compound  space group  system  method  remark  result  measured
Mn2FeGa  -  (110)-oriented film, about 8 Å thick  PBEsol  doubtful  DOS within ~0.2 eV of E_F 0.961 states/eV per atom; spin polarization near the Fermi level 29.61 %; largest atomic spin magnetic moment 3.082 Bohr magnetons  -
triclinic Sn3Ge3Si  P1, no. 1  neutral vacancy on the Si sublattice (site 1 of 2), 42-atom cell  HSE12s  -  DOS within ~0.4 eV of E_F 0.130 states/eV per atom  -
orthorhombic ordered Cd0.8Hg0.2S  Imm2, no. 44  -  TASK  -  directional harmonic mean hole mass ⟨1/m_h*⟩⁻¹ 0.456 m0  -
orthorhombic Ta3MoSi2  Fmm2, no. 42  -  r2SCAN  -  unit cell dimension a 5.042 angstrom; b-axis lattice constant 8.603 angstrom; c-axis lattice parameter 8.649 angstrom; theoretical density 12.30 g cm⁻³; avg. NN distance r_NN 2.579 angstrom; minimum atomic pair distance r_min 2.521 angstrom  -
trigonal Ti2Si  P31m, no. 157  neutral vacancy on the Si sublattice (site 2 of 2), 27-atom cell  r2SCAN  -  average outward breathing displacement of the defect's nearest neighbours -0.001 angstrom; largest host-atom relaxation distance 0.223 angstrom  -
La3Ni2Ge2  Immm  -  PBEsol  -  atomic volume 23 Å3/atom  -
In2PAs  Pmn21  (100) surface, 10.6 Å film  PBEsol  -  theoretical energy band gap 0.9 eV  -
GaAl3N3P  Amm2  -  CAM-B3LYP  -  theoretical largest gap near E_F 3.205 eV; theoretical highest occupied to lowest unoccupied eigenvalue gap 3.205 eV  -
tetragonal NbPt12Zn3  P4/mmm, no. 123  neutral Pt-on-Zn antisite (site 2 of 2), 32-atom cell, from the pure elements  r2SCAN-L  doubtful: it includes the strain energy of another functional's geometry  defect formation enthalpy ΔH_f 1.6 eV  -
tetragonal Sc3Ru2Ni  P4/mmm, no. 123  neutral H in an interstitial position, 24-atom cell, from the pure elements  r2SCAN  -  defect formation enthalpy ΔH_f -0.7 eV  -
hexagonal Ca2PtGe3  P6/mmm, no. 191  Ba on the Ca site (next to 8 Ge and 4 Pt), 1 in 8  PET-OMAD-S (machine-learned potential)  -  substitution energy 0.3 eV  -
tetragonal Ba3In2O5Te  P4/mmm, no. 123  -  r2SCAN0  -  theoretical energy band gap 1.7 eV  -
orthorhombic B4AlSbP2As2  Imm2, no. 44  -  PBEsol  doubtful: the cell and its end members may not have kept one structure  ΔH_mix relative to B4AlP3As2 (Imm2) and B4AlSb3As2 (Imm2) 5.129 meV atom⁻¹  -
Ca2Pt3AlGe4  P-4m2  neutral Ca vacancy, 30-atom cell, from the pure elements  r2SCAN  doubtful  defect formation enthalpy ΔH_f 3.7 eV  -
orthorhombic Mg2Pt3Al  Cmmm, no. 65  Li on the Mg site (site 3 of 3), 1 in 12  r2SCAN  -  substitution energy 0.3 eV  -
TlCu2BiCl6  R-3  Pb substituting for Bi, 1 in 4  r2SCAN  doubtful: the run may have ended in a false, metastable or unconverged electronic or spin state  total spin moment m_s of the cell 0.938 Bohr magnetons  -
BaSi4O9  P-6c2  Ir substituting for Si (4-fold site), 1 in 8  r2SCAN+D3(BJ)-ATM  -  substitution energy 9.1 eV  -
tetragonal YScZr6Cu4  I4mm, no. 107  -  PET-OMat-S (machine-learned potential)  -  S-wave velocity of the polycrystalline material 2.373 km s⁻¹; Debye temperature derived from elastic moduli 291.6 K  -
TaB  Cmcm  Cl substituting for B, 7.14% Cl  SCAN  -  DOS within ~0.4 eV of E_F 0.278 states/eV per atom  -
LiO  P-6m2  neutral O vacancy, 48-atom cell  PBEsol  -  theoretical largest gap near E_F 2.000 eV; theoretical highest occupied to lowest unoccupied eigenvalue gap 2.000 eV  undoped LiO (P63/mmc): optical gap = 3.0 eV (powder, 295 K, UV/Vis diffuse reflectance)
rhombohedral ordered Rb2Se0.5Te0.5  R-3m, no. 166  -  PBEsol  -  bulk elastic modulus 14 GPa  -
monoclinic H2CuSe2O6  P21/c, no. 14  -  r2SCAN  not the ground state  largest atomic spin magnetic moment 0.701 Bohr magnetons  -
tetragonal In4GaAs4Sb  I-4m2, no. 119  (1 0 0) surface, 6.5 Å film  LDA  -  E_vac − E_VBM 4.7 eV  -
CdIn5Al6N12  Pmm2  far pair  MS1  doubtful: it includes the strain energy of another functional's geometry  pair interaction energy E_int (negative values indicate attraction) 0.032 eV  -